Simulation summary

WV$_3$SeTe$_7$ [R3m, rhombohedral], neutral vanadium vacancy (site 2 of 3), 36-atom cell by SOGGA -> largest spin moment on one atom 0.901 μB
Mg$_2$NiBr$_6$ [C2/m, monoclinic] by LDA -> largest spin moment on one atom 1.331 μB
MgCd2S3, (10-10) film, about 10 Å thick ({211} on the underlying cubic axes), with Mn for the outermost Cd by PBEsol -> largest spin moment on one atom 3.854 μB
n = 2 Ruddlesden–Popper Sr$_3$Ti$_2$O$_7$, Mo substitutional on Sr (12-fold site), 8.33% Mo by r²SCAN (remark: doubtful: two programs disagree under PBEsol) -> largest spin moment on one atom 2.727 μB
FeSO$_4$ [Pmn2$_1$, orthorhombic] by HISS (remark: not the ground state) -> largest spin moment on one atom 3.633 μB; vs measured: FeSO4 (CrVO4 type, Cmcm): ordered moment 4.1 μB (for Fe)
KFeCl$_3$ [C2/m, monoclinic] by LDA -> largest spin moment on one atom 3.222 μB; vs measured: KFeCl3 (Pnma): ordered moment 4.1 μB (for Fe, 4.2 K, neutron powder diffraction)
corundum-type Ti$_2$O$_3$, Mn substitutional on Ti, 1 in 16 by HSE12s -> largest spin moment on one atom 4.404 μB
CaCu$_3$Si$_4$O$_{12}$ [Im$\bar{3}$, cubic] by LDA -> largest spin moment on one atom 0.587 μB
Pd$_5$Ni(110) slab [P4/mmm, tetragonal], 3.8 Å film by BEEF-vdW -> largest spin moment on one atom 0.962 μB
CuSO$_4$ [P2$_1$/m, monoclinic], ultrathin sheet, 3 layers by rVV10 (remark: not the ground state) -> largest spin moment on one atom 0.600 μB
Zr$_2$VSe$_6$ [R$\bar{3}$, rhombohedral] by HISS -> largest spin moment on one atom 1.215 μB
Ca$_4$Cu$_3$AgCo$_2$O$_4$S$_4$ [C222, orthorhombic] by PBEsol (remark: doubtful) -> largest spin moment on one atom 1.528 μB
Sm2O2S [P-3m1] by HSE06 -> largest spin moment on one atom 4.900 μB
SrMn2F6 [P-31m] by TM -> largest spin moment on one atom 4.569 μB
CaMg$_5$P$_4$ [P$\bar{3}$m1, trigonal], neutral P vacancy (next to 7 Mg), 40-atom cell by PBEsol -> largest spin moment on one atom 0.023 μB
Cs$_2$CuMnI$_3$Cl$_3$ [Fmm2, orthorhombic] by r²SCAN -> largest spin moment on one atom 4.273 μB
LiVSi2O6 [C2/c], (001) surface, 9.9 Å film by HSE06 -> largest spin moment on one atom 1.607 μB
LiCrGe2O6 [C2/c] by r²SCAN -> largest spin moment on one atom 2.516 μB; vs measured: LiCrGe2O6 (P21/c): ordered moment 2.33 μB (for Cr)
Ni$_2$V$_2$O$_7$ [C2/m, monoclinic] by LDA -> largest spin moment on one atom 1.485 μB
La4LuScO9 [Cm], Cl substituting for O (site 1 of 9), 1 in 18 by r²SCAN (remark: doubtful: the result may have an error that comes from the set-up or the analysis) -> largest spin moment on one atom 0.097 μB
Mg$_2$SiO$_4$ [Cmc2$_1$, orthorhombic], Zr substitutional on Mg (4-fold site), 1 in 12 by r²SCAN (remark: doubtful) -> largest spin moment on one atom 0.925 μB
CoCuO3 [R-3], (11-20) surface, 9.7 Å film by HSE06 -> largest spin moment on one atom 0.943 μB
AuY5Te4, (001) slab, thickness: approx. 9 Å, indexing: ordered cell, substitution: Gd for outermost Y by HISS -> largest spin moment on one atom 7.217 μB
Mn2GeO4, (010) film, about 14 Å thick, with Co for the outermost Mn by r²SCAN -> largest spin moment on one atom 4.324 μB